Calculated properties

| Compound | Symmetry | Case | Method | Remark | Result | measured |
|---|---|---|---|---|---|---|
| H-phase AlCTi₂ | - | substitutional Si impurity at the Al site, on 1 of 8 sublattice sites | PBE | - | substitutional energy -0.40 eV | - |
| Ga₃GeInO₈ | P1 | neutral missing O atom (site 2 of 8), relative to the pure elements, supercell of 26 atoms | PBE | doubtful: it includes the strain energy of another functional's geometry | defect formation energy 3.73 eV | - |
| Al₂BInP₄ | P3m1 | (11-20) facet, 3.8 Å thick film | LDA | - | ionization potential 5.30 eV | - |
| Sb2Se3 | Pnma | sheet, 1 layer | PBEsol+D3(BJ) | - | ionization potential 5.21 eV | Sb2Se3 (orthorhombic, Pbnm setting, Pnma): ionisation energy 5.13 eV ((100) face, XPS valence band edge and secondary electron cut-off) |
| ThCr2Si2-type As₂BaRu₂ | - | neutral missing Ba atom, simulation box of 25 atoms | LDA | - | D(E) averaged from about 0.4 eV below to about 0.4 eV above E_F 0.470 states/eV per atom | - |
| AgF₆Si | P-1 | two-dimensional crystal, 1 ML | PBE+D3(BJ) | - | calculated energy band gap 0.00 eV | - |
| chalcopyrite As₂CdSn | - | (110) facet, 8.7 Å thick film | WC | - | electron affinity 4.16 eV | As2CdSn (I-42d): electron affinity 4.9 eV |
| C₂K₂Pt | P-3m1 | substitutional Au impurity at the Pt site, 25% Au-doped, under +2% (0001) epitaxial strain | PBE | doubtful | calculated largest energy gap near the Fermi level 0.557 eV | - |
| GeSi₂Sn | P3m1 | - | PBE | - | a-axis lattice constant 4.115 Å; c-axis length 6.800 Å; calculated density 4.122 g/cc; ⟨d_NN⟩ 2.485 Å; d_min (non-H atoms only) 2.440 Å | - |
| NiPd₃ | C2/c | (001) facet, 4.4 Å thick film | vdW-DF-cx | doubtful: it includes the strain energy of another functional's geometry | surface formation energy 1.97 J m-2 | - |
| PbFe2SnO6 | R3 | Al substituting for Pb, 1 in 4 | PBEsol | doubtful | total spin magnetic moment of the cell 0.201 Bohr magnetons; maximum spin magnetic moment on a single atom 3.634 Bohr magnetons | - |
| Sb₄Se₃Te₃ | C2/m | - | revPBE | doubtful: the gap is so narrow that the bands may be inverted | effective mass of electrons 0.12 mₑ | - |
| GaN | - | (10-10) facet, 11.0 Å thick film | PBEsol | - | electron affinity 4.14 eV | electron affinity 4.06 eV ((10-10) face, scanning tunnelling spectroscopy in vacuum) |
| CNTi₂ | Cmmm | - | PBEsol | - | D(E) averaged from about 0.4 eV below to about 0.4 eV above E_F 0.311 states/eV per atom | - |
| GeIrPd | P4/nmm | substitutional Al impurity at the Ge site, on 1 of 8 sublattice sites | PBEsol | - | D(E) averaged from about 0.4 eV below to about 0.4 eV above E_F 0.719 states/eV per atom | - |
| ZnCd3Se4 | I-42m | sheet, 3 layers | PBE+D3(BJ) | - | cleavage energy E_cl 0.52 J m-2 | - |
| PdSi | P4/nmm | (001) facet, 10.1 Å thick film | r2SCAN | - | workfunction 3.93 eV | - |
| rutile O₂Sn | - | (100) facet, 7.2 Å thick film | PBEsol | - | electron affinity 6.39 eV | O2Sn (P42/mnm): electron affinity 4.3 eV |
| AlAsGaSb | R3m | (11-20) facet, 8.4 Å thick film | PBEsol | - | calculated minimum direct energy gap 0.979 eV | - |
| Ga₃SeTe₂ | Cm | two-dimensional crystal, 1 ML | PBE+D3(BJ) | - | cleavage energy E_cl 0.32 J m-2 | - |
| Al₂GaInP₄ | Cm | - | PBE | doubtful | static ε_r 11.8 | - |
| CSi₃ | R3m | (11-20) facet, 4.9 Å thick film | PBEsol | - | D(E) averaged from about 0.2 eV below to about 0.2 eV above E_F 0.360 states/eV per atom | - |
| zinc-blende SiGe | F-43m | (110) surface, 7.9 Å film, hydrogen-capped | WC | - | ionization potential 4.56 eV | - |
| In₄SSe₂Te | Pm | - | PET-OMat-S+D3(BJ) (machine-learned potential) | - | bulk modulus B 26 GPa | - |
| Co₂Ga₃Ir | P4/mmm | - | PET-OMat-S (machine-learned potential) | - | bulk modulus B 182 GPa | - |
| MgZnSe2 | R-3m | P substituting for Se, 1 in 26 | PBEsol | - | substitutional energy 1.99 eV | - |
| α-PbO2-type GeO2 | Pbcn | neutral O interstitial, 24-atom cell, O-rich | SevenNet-0 (machine-learned potential) | - | defect formation energy 3.23 eV | - |
| Cl₆PbRb₂Sn | P4/m | - | PBEsol | - | volume 32.5 A^3/atom | - |
| CrGe₂S₂Se | Immm | - | LDA | - | volume 18.0 A^3/atom | - |
| α-quartz SiO2 | P3221 | (0001) surface, 9.1 Å film | HSE06@PBE | - | calculated energy band gap 5.64 eV | bulk SiO2 (quartz, P3121): band gap 9.0 eV (approximate) |
| Br₂Cl₃K₅ | R-3m | (11-20) facet, 4.5 Å thick film | AM05 | doubtful: it includes the strain energy of another functional's geometry | surface formation energy 0.21 J m-2 | - |
| AgAlCl4 | C2/m | - | PBE+D3 | - | effective mass of electrons 0.39 mₑ | - |